{"compound": "LiSiN", "space_group": "Cmcm, No. 63", "method": "r2SCAN+rVV10", "V/N [A^3/atom]": 10.7}
{"compound": "K2PdSe2", "space_group": "Immm, No. 71", "method": "DFT-r2SCAN", "V/N [A^3/atom]": 27.1}
{"compound": "MgAl2", "space_group": "Fd-3m", "method": "DFT-r2SCAN", "magnetization M [μB per atom]": 0.00}
{"compound": "Co7Si", "space_group": "Im-3m, No. 229", "method": "DFT-r2SCAN", "V/N [A^3/atom]": 10.9}
{"compound": "ErMg2", "space_group": "P63/mmc", "method": "DFT-PBE", "shear modulus G [GPa]": 24, "E-modulus [GPa]": 60}
{"compound": "Ru3As4Te2", "space_group": "P21/c, No. 14", "method": "DFT-r2SCAN", "V/N [A^3/atom]": 18.9}
{"compound": "RbMnS2", "space_group": "C2/m, No. 12", "method": "DFT-PBE", "crystal density [g/cc]": 3.80, "signed distance to the hull of all other phases (positive above) [meV per atom]": 167, "cohesive energy of the solid [eV per atom]": 3.46, "density of states at the Fermi level [per eV per atom]": 0.18}
{"compound": "Sr3Os2O9", "space_group": "R-3m", "method": "DFT-PBE", "ΔHf [eV per atom]": -1.92}
{"compound": "Cd2ZnTe3", "space_group": "R3m, No. 160", "method": "rev-vdW-DF2", "ΔHf [eV per atom]": -0.38}
{"compound": "CoCu2Ga6", "space_group": "Immm, No. 71", "method": "DFT-r2SCAN", "crystal density [g/cc]": 7.23, "signed distance to the hull of all other phases (positive above) [meV per atom]": 28, "cohesive energy of the solid [eV per atom]": 3.40, "density of states at the Fermi level [per eV per atom]": 0.36}
{"compound": "β-Li3PO4", "space_group": "Pmn21", "method": "G0W0@r2SCAN", "smallest direct quasiparticle gap from G0W0 on top of r2SCAN [eV]": 10.02, "difference between the direct and fundamental band gaps (G0W0 from r2SCAN) [eV]": 0.12, "measured": "Li3PO4 (γ, Pnma): band gap 8.0 eV (single crystal)"}
{"compound": "B2 MgAu", "space_group": "Pm-3m, No. 221", "method": "the RPA on formation and cohesion (on PBEsol's orbitals)", "RPA cohesive energy [eV per atom]": 2.89, "RPA energy of formation ΔEf [eV per atom]": -0.59}
{"compound": "TiVO3", "space_group": "R-3, No. 148", "method": "r2SCAN linear response, Monte Carlo", "Néel point calculated by the linear-response method [K]": 495}
{"compound": "SrCu3Mn4O12", "space_group": "Im-3, No. 204", "method": "DFT-r2SCAN", "maximum local magnetic moment [μB]": 2.44, "μ_0M_s [T]": 0.56}
{"compound": "Ni2Si", "space_group": "Pnma, No. 62", "method": "DFT-r2SCAN", "V/N [A^3/atom]": 10.7, "measured": "volume 10.92 Å³/atom (diffraction)"}
{"compound": "ScTi4S5", "space_group": "P-6m2", "method": "DFT-r2SCAN", "remark": "the magnetic order is undecided", "magnetization M [μB per atom]": 0.00}